Calculated properties

We ran PBEsol on VCrMnGe in F-43m (-3.6% uniaxial strain along [110]) (remark: doubtful) and found that its volume is 11.8 A^3/atom.

We ran r2SCAN on Nb7Ni in R-3m and found that its volume is 17.1 A^3/atom.

We ran r2SCAN+SOC on LiLu$_{2}$NbO$_{6}$ (lithium lutetium niobium oxide) in P2$_{1}$/c, #14 (biaxial ε$_{∥}$ = +1.6%, (010) plane) and found that its volume is 11.8 A^3/atom.

We ran LDA on In$_{2}$Ba$_{3}$O$_{5}$Se in P4/mmm, #123 and found that its volume is 18.2 A^3/atom.

When SnGeSi in P$\bar{3}$m1, #164 is calculated with GFN1-xTB (tight binding), the volume is 25.9 A^3/atom.

When MoWB (molybdenum tungsten boride) in P4/mbm, #127 is calculated with LDA, the volume is 11.8 A^3/atom.

When Li2HgBr4 in Fmm2 is calculated with HSE06, the volume is 30.3 A^3/atom.

When tetragonal CuSrO$_{2}$ is calculated with PBEsol, the volume is 13.0 A^3/atom.

We ran PBEsol on Ti$_{2}$N$_{2}$O in C2/m, #12 and found that its volume is 9.7 A^3/atom.

We ran MACE-MPA-0 (machine-learned potential) on CdAu$_{2}$SiS$_{2}$Se$_{2}$ in Fmm2, #42 and found that its volume is 24.2 A^3/atom.

We ran SevenNet-0 (machine-learned potential) on TiVInC (titanium vanadium indium carbide) in P6$_{3}$mc, #186 and found that its volume is 14.1 A^3/atom.

When TaS2 (Fmm2) is measured, the volume is 35.06 Å³/atom (diffraction). We ran r2SCAN+D3(BJ) on tantalum(IV) sulfide in Pa$\bar{3}$, #205 and found that its volume is 18.3 A^3/atom.

We ran r2SCAN on Pd$_{2}$Co$_{3}$Pt$_{2}$Ni intermetallic in I$\bar{4}$m2, #119 and found that its volume is 13.3 A^3/atom.

We ran PBEsol on YAgCuCd intermetallic in F$\bar{4}$3m, #216 and found that its volume is 18.9 A^3/atom.

When Sn$_{6}$AuAg$_{2}$Ni$_{3}$Pd$_{3}$ in R3, #146 is calculated with HSE06, the volume is 18.0 A^3/atom.

We ran PBEsol on MnFe$_{2}$Pt$_{2}$Ni$_{5}$ intermetallic in P4mm, #99 and found that its volume is 11.9 A^3/atom.